{"compound": "ThHf₂O₃I₆", "space_group": "Cm, monoclinic", "method": "r2SCAN+D3(BJ)", "density [g/cm³]": 7.557, "mean distance to the nearest neighbour [Å]": 2.607, "lattice constant a [Å]": 6.592, "lattice constant b [Å]": 11.42, "lattice constant c [Å]": 8.453, "β of the conventional cell [°]": 105.1}
{"compound": "alpha-Zr₂N₂S", "system": "ε_[0001] = -1.6%, uniaxial", "method": "PBEsol", "theoretical smallest direct gap [eV]": 1.512}
{"compound": "ordered ZnS₀.₄Te₀.₆", "space_group": "Imm2, orthorhombic", "method": "HSE06", "energy of formation [eV per atom]": -0.71}
{"compound": "InNaSe₂", "space_group": "R3m, rhombohedral", "method": "r2SCAN", "theoretical band gap [eV]": 1.55}
{"compound": "RuInTlH₆", "space_group": "P312, trigonal", "method": "mTASK", "hole mass (harmonic mean over directions) [m_e]": 1.135}
{"compound": "InPt₂MgBa", "space_group": "I-4m2, tetragonal", "method": "PBEsol", "bulk modulus [GPa]": 80}
{"compound": "Zn5S3SeTe", "space_group": "R3m", "method": "PBEsol", "remark": "doubtful", "lattice thermal conductivity along the c axis at 300 K [W/(m K)]": 6.266}
{"compound": "Ta₂SrO₆", "space_group": "P4/mmm, tetragonal", "method": "mBEEF", "volume [Å³ per atom]": 13.7, "experiment": "Ta2SrO6 (Pnma): volume = 13.12 Å³/atom (diffraction)"}
{"compound": "Sc3In2Ga", "space_group": "P4/mmm", "method": "r2SCAN", "volume [Å³ per atom]": 21.0}
{"compound": "CB₄Cl₆O", "space_group": "R3m, rhombohedral", "system": "at 3 GPa", "method": "PET-OMat-S+D3(BJ) (machine-learned potential)", "lowest optical phonon at the zone centre (negative if imaginary) [cm⁻¹]": 12.98}
{"compound": "SnTiO₄", "space_group": "I4₁/amd, tetragonal", "system": "fixed HfSnO₄ cell", "method": "PET-MAD-S 1.6 (machine-learned potential)", "lowest optical phonon at the zone centre (negative if imaginary) [cm⁻¹]": -145.1}
{"compound": "Co₂CuAgO₄", "space_group": "P-6m2, hexagonal", "method": "PET-OMat-S (machine-learned potential)", "elastic constant C44 [GPa]": 21.23, "Poisson's ratio (Hill average)": 0.344, "longitudinal speed of sound in a polycrystal [km/s]": 5.785, "transverse speed of sound in a polycrystal [km/s]": 2.824, "elastic Debye temperature [K]": 430.1}
{"compound": "InAgAu₄", "space_group": "C2/m, monoclinic", "system": "ε_[001] = +1.6%, uniaxial", "method": "HSE06", "theoretical band gap [eV]": 0.00}
{"compound": "CuLa₂Si", "space_group": "Fm-3m, cubic", "method": "PBEsol", "energy of formation [eV per atom]": -0.36}
{"compound": "Na4Ni3Pd3", "space_group": "Cm", "method": "HISS", "remark": "doubtful: the cell isn't fully relaxed", "volume [Å³ per atom]": 20.1}
{"compound": "y-Y₂Si₂O₇", "method": "HSE06", "theoretical band gap [eV]": 7.09}